Calculated properties

[PBEsol] alpha-PbO2 in Pbcn: cell volume per atom = 13.7 Å3/atom [observed: volume 13.49 Å³/atom (diffraction)]
[PET-OMat-S (machine-learned potential)] TaMo3N4 in R-3m, rhombohedral: cell volume per atom = 10.4 Å3/atom
[PW91] ordered RbCsSe1.5S1.5 in Cm, monoclinic: computed minimum direct band gap = 0.980 eV
[PBE] ScSi2TaO8 in I-4m2, tetragonal: reciprocal of the direction-averaged inverse hole effective mass = 2.526 m0
[PBEsol] Sr2NbRuO6 in C2/m: total magnetic moment per atom = 0.10 μB per atom
[PBEsol] Ga3PAsSb in Imm2, orthorhombic: enthalpy of formation = -0.23 eV atom⁻¹
[WC] Fe2CoNi2 in I4mm: total magnetic moment per atom = 1.55 μB per atom
[PET-OMat-S (machine-learned potential)] ordered Zr0.5Ti1.5Te2P, 2D sheet, +1.5% biaxial strain in its plane: ΔE vs. the undeformed cell = 4.031 meV/atom, average in-plane stress σ2D (+ tensile, − compressive) = 1.765 N/m
[r2SCAN] Tl3GeF7 in P4/mbm, tetragonal, -0.8% biaxial strain in the (001) plane: out-of-plane strain normal to (001) = 0.852 %
[r2SCAN+rVV10] ordered GeSe0.5Te0.5, 2D sheet, +3% biaxial strain in its plane: E_vac − E_VBM = 4.75 eV
[r2SCAN] ordered Nb0.5Ta0.5C in P4/mmm, tetragonal: cell volume per atom = 11.3 Å3/atom
[PET-OMat-S (machine-learned potential)] Ir3Pd in Pm-3m, cubic (remark: without LO-TO splitting): highest-frequency Γ mode without LO–TO splitting = 201 cm⁻¹
[PBEsol] SrAl2HfO6 in R32, rhombohedral (remark: doubtful: it includes the strain energy of another functional's geometry): enthalpy of formation = -3.11 eV atom⁻¹
[PBE+U] ordered Sr0.5Ca0.5TiO3 in Cmmm, orthorhombic: cell volume per atom = 12.0 Å3/atom
[LDA] ordered Sc0.5Al0.5N in P3m1, trigonal (remark: doubtful: it includes the strain energy of another functional's geometry): enthalpy of formation = -1.82 eV atom⁻¹
[PBE] CaFeSi in P63/mmc, hexagonal: unit-cell parameter a = 3.973 angstrom, lattice parameter c = 25.64 angstrom
[PBEsol] VRuNb2O8 in Immm, +2% biaxial strain in the (001) plane (remark: doubtful): N(E) within ~0.4 eV of EF = 0.527 states/eV per atom, spin polarization near EF = 61.24 %, largest local magnetic moment (spin contribution) = 1.228 μ_B, ΔE vs. the undeformed cell = 14.81 meV/atom, direction-averaged in-plane stress σip (positive for tension) = 10.84 GPa
[r2SCAN] BaHfTi2O7 in Imma, orthorhombic: d_max from Ti to its first coordination shell = 2.049 angstrom
[LDA] Ge2PBr, 2D sheet, -2.4% uniaxial strain along a shortest lattice vector: E_vac − E_VBM = 5.74 eV
[LDA] rock-salt CdS in Fm-3m, cubic: Voigt–Reuss–Hill shear modulus = 40.68 GPa, Hill-averaged Young's modulus = 106.5 GPa, elastic constant C11 = 158.3 GPa, elastic constant C12 = 60.79 GPa, elastic constant C44 = 36.03 GPa, Poisson's ratio (Hill) = 0.310 [observed: CdS (P63mc): Poisson's ratio 0.364 (isotropic average of measured elastic constants); CdS (hexagonal, P63mc): shear modulus 15 GPa (polycrystal, 293 K), Young's modulus 42 GPa (polycrystal, 293 K)]
[r2SCAN] Ag2CuSn in Pm, +1.2% biaxial strain in the (001) plane: cell volume per atom = 17.4 Å3/atom
[rigid-ion Morse (force field)] ordered Mg0.75Zn0.25O in Pm-3m, cubic: θD from elastic constants = 754.0 K
[PBE] spinel MgCr2O4, at 5 GPa: Poisson's ratio (Hill) = 0.336, longitudinal wave speed cL in a polycrystal = 8.140 km s⁻¹, polycrystalline shear wave velocity = 4.048 km s⁻¹, θD from elastic constants = 620.1 K
[PBE] LaYAl2O6 in Imm2, +1% biaxial strain in the (001) plane: cell volume per atom = 11.0 Å3/atom